Fe3C (Pnma): theory against experiment

### Volume
| source | value | notes |
|---|---|---|
| MACE-MPA-0 (machine-learned potential) | 9.534 Å³/atom | calculated |
| PBEsol | 9.031 Å³/atom | calculated |
| PET-OMat-S (machine-learned potential) | 9.433 Å³/atom | calculated |
| experiment | 9.70 Å³/atom | 320 K, diffraction |
| experiment | 9.71 Å³/atom | diffraction |

### Formation energy
| source | value | notes |
|---|---|---|
| MACE-MPA-0 (machine-learned potential) | 0.023 eV/atom | calculated |
| PBEsol | -0.033 eV/atom | calculated |
| experiment | 21 kJ/mol, or 0.0544 eV/atom | formation enthalpy, 298 K |